When CsK<sub>2</sub>SnBS<sub>5</sub> (space group P-1) is calculated with r²SCAN+rVV10, the formation energy from the elements is -1.06 eV atom⁻¹. When BiSbO<sub>2</sub>F<sub>2</sub> (space group Pnma) is calculated with r²SCAN+rVV10, the formation energy from the elements is -1.96 eV atom⁻¹. We ran DFT-r2SCAN on the Y<sub>2</sub>Zr<sub>3</sub>CN<sub>4</sub> (10-110) surface (space group R3m) (remark: on the second side of (1 0 −1 10), N next to Y, H to N and Y) and found that its DFT-r2SCAN reaction barrier for NH<sub>3</sub> dissociation from the adsorbed molecular precursor is 0.56 eV and its r2SCAN TS energy for NH<sub>3</sub> dissociation relative to the gas-phase molecule and clean surface is -0.23 eV. When MgZrS2 (space group P63/mmc) is calculated with DFT-r2SCAN, the net spin moment is 0.00 μB/atom. When MgIrZn (space group Imma) is calculated with DFT-r2SCAN (remark: the magnetic order is undecided), the site magnetic moment (max.) is 0.18 μB, the μ_0M_s is 0.00 T, the abs(P(E<sub>F</sub>)) is 0.00 % and the energy of the lowest non-ferromagnetic order relative to the ferromagnetic state is -1 meV per magnetic atom. When a neutral Se-site vacancy in Pt<sub>2</sub>GaGeSe<sub>8</sub> (space group P2/m) (selenium-rich environment) is calculated with r²SCAN+D4, the E<sub>form</sub> is 0.65 eV. When Zr<sub>13</sub>Pd<sub>10</sub>Cu<sub>3</sub>Sn<sub>13</sub> (space group P1) is calculated with DFT-r2SCAN, the formation energy from the elements is -0.74 eV atom⁻¹. We ran DFT-r2SCAN on CaMgGeO<sub>4</sub> olivine and found that its cell volume per atom is 12.8 Å3/atom. We ran DFT-r2SCAN on Zr<sub>7</sub>As<sub>8</sub> (space group Fm-3m) and found that its crystallographic density D<sub>x</sub> is 6.42 g/cm^3, its E<sub>compound</sub> − E<sub>competing</sub> phases is 29 meV/atom, its crystal binding energy relative to isolated atoms is 5.41 eV atom⁻¹ and its electronic DOS g(E<sub>F</sub>) is 0.43 per eV per atom. We ran DFT-r2SCAN on the NiRh<sub>2</sub> (013) surface (space group Immm) and found that its vacuum work function is 5.00 eV. When Ba<sub>2</sub>SiS<sub>4</sub> (space group Pnma) is calculated with r²SCAN+rVV10, the theoretical VBM–CBM gap is 3.51 eV. When TiTe<sub>2</sub> (space group P-3c1) is calculated with r²SCAN+rVV10, the cell volume per atom is 29.0 Å3/atom. In the lab, TiTe2 (P-3m1) shows a volume of 26.76 Å³/atom (diffraction). We ran r²SCAN+rVV10 on TlIn5GaO9F3 (space group P1) and found that its theoretical VBM–CBM gap is 1.57 eV. When the La<sub>5</sub>Ge<sub>3</sub> (11-22) surface (space group P6<sub>3</sub>/mcm) is calculated with DFT-r2SCAN, the E<sub>surf</sub> is 0.83 J m-2. We ran DFT-PBEsol on CaCdNb2O7 (space group Ima2) and found that its cell volume per atom is 12.8 Å3/atom. When Rb<sub>4</sub>Nb<sub>4</sub>SbO<sub>6</sub>(B<sub>2</sub>O<sub>5</sub>)<sub>3</sub>(BO<sub>3</sub>) (space group P1) is calculated with DFT-HSE06, the theoretical E<sub>g</sub> (direct) is 4.55 eV and the theoretical E<sub>g</sub> (with SOC) is 4.52 eV. We ran DFT-r2SCAN on ScMn<sub>2</sub>Co<sub>2</sub>Ni<sub>2</sub>Sb<sub>3</sub> (space group I-4m2) and found that its cell volume per atom is 16.1 Å3/atom. We ran vdW-DF3-opt2 on TlAsO<sub>3</sub> (space group R-3) and found that its net spin moment is 0.00 μB/atom. We ran DFT-r2SCAN on the YAgO<sub>2</sub> (10-10) surface (space group P6<sub>3</sub>/mmc) and found that its E<sub>surf</sub> is 0.84 J m-2. When Hf<sub>2</sub>Pd<sub>2</sub>SnSb (space group P-4m2) is calculated with r²SCAN+rVV10, the crystallographic density D<sub>x</sub> is 10.71 g/cm^3, the crystal binding energy relative to isolated atoms is 5.46 eV atom⁻¹ and the electronic DOS g(E<sub>F</sub>) is 0.359 per eV per atom. When Ba<sub>16</sub>LaCu<sub>7</sub>PaTe<sub>7</sub>O<sub>48</sub> (space group Cmmm) is calculated with r²SCAN+U, the theoretical VBM–CBM gap is 0.84 eV. We ran DFT-r2SCAN on Ti3GaN (space group Cmcm) and found that its crystallographic density D<sub>x</sub> is 5.58 g/cm^3, its E<sub>compound</sub> − E<sub>competing</sub> phases is -64 meV/atom, its crystal binding energy relative to isolated atoms is 5.51 eV atom⁻¹ and its electronic DOS g(E<sub>F</sub>) is 0.56 per eV per atom. When Ta<sub>4</sub>Co<sub>8</sub>Ga<sub>3</sub>Al (space group Pm-3m) is calculated with DFT-r2SCAN, the G is 111 GPa and the Young's modulus is 284 GPa. When SrLaBiTe (space group F-43m) is calculated with r²SCAN+rVV10, the compression modulus is 42 GPa. When CoSc9Ga2Ta3Nb9O48 (space group P1) (element: O) is calculated with DFT-r2SCAN, the energy to create one oxygen vacancy on a crystal facet is 3.94 eV. We ran DFT-HSE06 on Ba<sub>4</sub>Cu<sub>2</sub>OSe<sub>2</sub>F<sub>4</sub> (space group P-4m2) and found that its theoretical E<sub>g</sub> (direct) is 2.09 eV. When the (10-12) surface of TiAuAl (space group P63/mmc) is calculated with DFT-r2SCAN, the E<sub>surf</sub> is 1.52 J m-2. When Ti<sub>3</sub>Sn<sub>8</sub>GeO<sub>16</sub> (space group C222) is calculated with DFT-r2SCAN, the net spin moment is 0.00 μB/atom. We ran DFT-r2SCAN on the Li self-interstitial in NaLi<sub>3</sub>GeO<sub>4</sub> (space group I4<sub>1</sub>/a) and found that its binding energy E<sub>b</sub> of one inserted Li atom is -1.02 eV, its effective volume of one added lithium atom is 18.1 Å³, its voltage for inserting one lithium atom is -1.02 V, its net cell magnetic moment change ΔM for one added Li atom is 0.00 μB and its potential at which lithium uptake begins is -1.02 V. When the Mg<sub>3</sub>V<sub>2</sub>O<sub>8</sub> (131) surface (space group Cmce) is calculated with r²SCAN+rVV10, the E<sub>surf</sub> is 1.15 J m-2. We ran DFT-r2SCAN on Ca<sub>3</sub>ZnO<sub>4</sub> (space group I-43m) and found that its G is 67 GPa and its Young's modulus is 171 GPa. We ran HSE06, as a correction to r²SCAN+rVV10 on the (001) surface of Mo2O5(SO4) (space group P-1) and found that its IP_HSE06 is 10.41 eV and its EA (HSE06, most stable surface) is 7.76 eV.